DFT results

Crystal  Space group  System  Theory  Remark  Result  expt.
Zr6AgP2  P-62m  -  WC  -  density of states within about 0.2 eV of the Fermi level 0.899 states/eV per atom  -
Cs2LiRhCl6  P-3m1  -  vdW-DF3-opt2  -  bulk modulus 19 GPa  -
Cu2Al3  P-3m1  under uniaxial strain of +2% in the [11-20] direction, other dimensions fixed  PET-MAD-S 1.6 (machine-learned potential)  -  lowest optical phonon at the zone centre (negative if imaginary) 112.8 cm⁻¹  -
Ga2AlBP4  Amm2  uniaxial strain ∥ [010]: -3%  r²SCAN+D4  doubtful  static dielectric constant 10.8  -
BaPt2Cu2  I4/mmm  -  HSE  -  calculated band gap 0.00 eV  -
ScInAl2N4  P-4m2  -  PET-OMat-S+D3(BJ) (machine-learned potential)  -  formation energy -1.14 eV per atom  -
InCu3O2  R-3m  -  MACE-MPA-0 (machine-learned potential)  -  volume 16.0 Å³ per atom  -
TaNbMo2  Pm  -  r²SCAN  -  density 11.59 g/cm³; mean distance to the nearest neighbour 2.742 Å; lattice constant a 2.844 Å; lattice constant b 4.520 Å; lattice constant c 5.283 Å; β of the conventional cell 100.9 °  -
BaCuScSe3  P2_1/m  -  r²SCAN  -  hole mass (harmonic mean over directions) 0.733 m_e  -
Sc6SbAs2Se3  C2/m  -  GGA-PBEsol  -  elastic Debye temperature 384.5 K  -
In5Sn  Cmmm  -  HSE  -  lowest optical phonon at the zone centre (negative if imaginary) 21.42 cm⁻¹  -
LiScSTe  Cc  -  GGA-PBEsol  -  shear modulus (Hill average) 7.04 GPa; Young's modulus (Hill average) 19.63 GPa; Poisson's ratio (Hill average) 0.393; longitudinal speed of sound in a polycrystal 3.504 km/s; transverse speed of sound in a polycrystal 1.470 km/s  -
TaPd2  Immm  -2.25% biaxial strain in the (100) plane  DFT-LDA  -  volume 14.6 Å³ per atom  unstrained TaPd2 (Immm): volume 15.36 Å³/atom (diffraction)
RhPt3Zn4  P4/mmm  +3% [100]/[001] shear strain  r²SCAN  -  mean distance to the nearest neighbour 2.577 Å; shortest distance from Zn to its first shell of neighbours 2.569 Å; longest distance from Zn to its first shell of neighbours 3.086 Å  -
Be2ZnCdSe4  Pm  -  GGA-PBEsol  -  volume 20.6 Å³ per atom  -
HfNi2Si3  P-4m2  -  r²SCAN  without LO-TO splitting  highest zone-center phonon 377 cm⁻¹  -